Simulation summary

Within r²SCAN+rVV10, La2SBr2 [R-3m] is found to have a mean atomic volume of 30.2 Å^3/atom.

NbNaS₂ [#194] was studied in r2SCAN, where its shear elastic modulus equals 54 GPa and its tensile modulus equals 133 GPa.

Within PBEsol, Ba2AcNbO6 [Fm-3m] is found to have an E_f of -2.98 eV atom⁻¹.

Within r²SCAN+U, MnBiBa₃F₅ [#129] is found to have a density ρ of 5.73 g/cm³ and an energy relative to competing phases of -24 meV per atom.

Within r2SCAN, cesium hexafluorosilicate (Cs₂SiF₆) [#225] is found to have a magnetic moment per atom of 0.00 μ_B/atom.

Within r2SCAN, KNaMnS6 [R3] is found to have a magnetic moment per atom of 0.00 μ_B/atom.

Within r2SCAN, Eu₂Ge₂O₇ [#12] is found to have a largest local moment of 5.94 μB.

Within r²SCAN+rVV10, NbSe₂Cl₂ [#12] (gap: HSE06, wavelength: 589, thickness: 500) is found to have a computed Kane energy E_P of the lowest direct interband transition of 0.05 eV.

PbNbS3 [P2] was studied in r2SCAN, where its S-p fraction of N(E_F) equals 43 %.

Within r²SCAN+rVV10, IrSCl [#11] is found to have a magnetic moment per atom of 0.00 μ_B/atom.

Within r2SCAN, Fe₂W Laves phase (non-spin-polarized) is found to have a K_0 of 332 GPa.

Within r²SCAN+rVV10, Al3RhO6 [C2] is found to have a mean atomic volume of 9.0 Å^3/atom.

MoCo2ZnAl4 [I4/mmm] was studied in r2SCAN, where its magnetic moment per atom equals 0.00 μ_B/atom.

ferric oxide (Fe₂O₃) [#5] was studied in a learned potential, quasi-harmonic to first order, on a structure that the potential relaxed and DFT didn't, where its MLIP-predicted CLTE at T = 300 K, averaged over the three axes equals 5.4 ppm/K, its mean linear thermal expansion coefficient from 300 to 1000 K predicted by a machine-learning potential equals 6.9 ppm/K, its Grüneisen γ (300 K, ML potential) equals 0.96 and its thermal pressure coefficient αK_T at 300 K (MLIP) equals 2.82 MPa/K. In experiments on Fe2O3 (R-3c), the linear thermal expansion coefficient is 12 10⁻⁶/K. In experiments on Fe2O3 (α, R-3c), the Grüneisen parameter is 1.99.

PtK₂As₂ [#63] was studied in HSEsol, where its mean atomic volume equals 27.5 Å^3/atom.

neodymium vanadate (NdVO₄) [#141] was studied in r²SCANh, where its E_f equals -3.28 eV atom⁻¹.

Within r²SCAN+rVV10, bismuth (Bi) [#5] is found to have an E_f of 0.12 eV atom⁻¹.

Within r²SCAN+rVV10, Ga₂S₃O₁₀F₄ [#8] is found to have an E_f of -1.82 eV atom⁻¹.

TlYS2 [P-3m1] was studied in r2SCAN, where its mean atomic volume equals 26.6 Å^3/atom.

Within HSE06, BiLiO₂ [#15] is found to have an E_f of -1.43 eV atom⁻¹.

Within r²SCAN+rVV10, spinel Rh₂MgO₄ is found to have an E_f of -1.53 eV atom⁻¹.

Within r²SCAN+U, UIrO6 [R-3] is found to have a density ρ of 7.61 g/cm³, an energy relative to competing phases of 106 meV per atom and a total density of states (TDOS) at E_F of 0.14 per eV per atom.

mercury(II) molybdate (HgMoO₄) [#15] was studied in r²SCANh, where its mean atomic volume equals 13.7 Å^3/atom. When it is measured, the volume is 13.58 Å³/atom (diffraction).

Within r²SCAN+U, LiCuFeF6 [C2] is found to have a magnetic moment per atom of 0.44 μ_B/atom.

dicobalt carbide (Co₂C) [#58] was studied in r2SCAN, where its computed band gap equals 0.00 eV.

half-Heusler SnNiTh (compare: elements) was studied in PBEsol, where its V_PBEsol equals 22.86 Å^3/atom and its PBEsol formation enthalpy ΔH_f at 0 K equals -0.689 eV atom⁻¹. Experiment gives SnNiTh (F-43m) a volume of 23.35 Å³/atom (diffraction).

technetium tetrafluoride (TcF₄) [#64] was studied in r2SCAN, where its max. AM spin splitting equals 0.09 eV, its average altermagnetic (AM) splitting of opposite-spin bands equals 0.017 eV and its energy by which the lowest altermagnetic ordering is favored over its best non-AM competitor equals 0.0 meV per magnetic atom.

ordered K₀.₅Na₀.₅Si₄ [#10] (compare: elements) was studied in PBEsol, where its V_PBEsol equals 23.88 Å^3/atom and its PBEsol formation enthalpy ΔH_f at 0 K equals 0.027 eV atom⁻¹.

FeVP [#62] was studied in r2SCAN, where its density ρ equals 6.77 g/cm³, its energy relative to competing phases equals -77 meV per atom, its atomisation energy per atom equals 4.95 eV atom⁻¹ and its total density of states (TDOS) at E_F equals 0.24 per eV per atom.

TaAuZn [P63/mmc] was studied in r2SCAN, where its shear elastic modulus equals 66 GPa and its tensile modulus equals 177 GPa.

cubic cesium perchlorate was studied in HSE06, where its computed band gap equals 7.39 eV.

AuEuSi [#109] was studied in r2SCAN, where its density ρ equals 9.16 g/cm³, its atomisation energy per atom equals 4.19 eV atom⁻¹ and its total density of states (TDOS) at E_F equals 0.767 per eV per atom.